Calculated properties

At the PBE level, hexagonal CrTi6C4Al [P-6m2, hexagonal] ((0001) in-plane biaxial strain of -0.5%) shows a N(E) within ~0.4 eV of EF of 0.443 states/eV per atom, a spin polarization P close to the Fermi level of 6.47 %, a maximum local spin moment of 2.511 Bohr magnetons, a strain energy of 0.839 meV/atom and an average of the two in-plane principal stresses (tension taken as positive) of -1.952 GPa.
According to rigid-ion Morse (force field), orthorhombic ordered Sn0.25Ge0.25Si0.5O2 [Immm, orthorhombic] (remark: without LO-TO splitting) has a top zone-centre optical mode of 1022 1/cm.
According to PET-OMat-S+D3(BJ) (machine-learned potential), tetragonal MgCd2Te3 [I-4m2, tetragonal] has a volume of 34 Å^3/atom.
At the r2SCAN level, tetragonal AlCu2Ta [P4mm, tetragonal] (remark: without LO-TO splitting) shows a top zone-centre optical mode of 322 1/cm.
According to PBE, BaCaSn2O6 [P4/mmm] (remark: without LO-TO splitting) has a top zone-centre optical mode of 758 1/cm.
In experiments on unstrained Sb (rhombohedral beta-phase (grey arsenic type), R-3m), the highest zone-centre phonon is 149.2 cm⁻¹ (Raman spectroscopy). According to PBE+D3, rhombohedral Sb [R-3m] (+2.4% biaxial strain in the (0001) plane) (remark: without LO-TO splitting) has a top zone-centre optical mode of 137 1/cm.
At the MACE-MPA-0 (machine-learned potential) level, orthorhombic ordered Sc0.75Al0.25N [Pmmm, orthorhombic] shows a relative energy E_rel (reference: I4/mmm ordering) of -10.62 meV/atom.
At the PBE level, monoclinic Pb2Ge3C5 [C2, monoclinic] shows a mass density of 7.908 g/cc, a nearest-neighbor distance averaged over all atoms of 2.056 Å, a unit-cell parameter a of 10.84 Å, a cell parameter along the b axis of 4.894 Å, a c-axis lattice parameter of 7.676 Å and a cell angle beta (conventional cell) of 134.4 deg.
According to HSE06@PBE, hexagonal ZnSnSe2 [P-6m2, hexagonal] has a computed band gap of 1.4 eV.
Measurements on unstrained LiGaO2 (Pna21) find a band gap of 5.6 eV (powder, optical band gap). According to r2SCAN, alpha-lithium gallium oxide (uniaxially strained by -1.5% along [0001], zero transverse strain) has a computed band gap of 4.8 eV.
At the PBE level, trigonal TiCe2O6 [P-3m1, trigonal] (remark: doubtful) shows a harmonic average of the effective mass of holes over crystal directions of 0.940 m_e.
According to GW (G0W0 from LDA), SnMoS4 [P-6m2] has a computed band gap of 0.4 eV.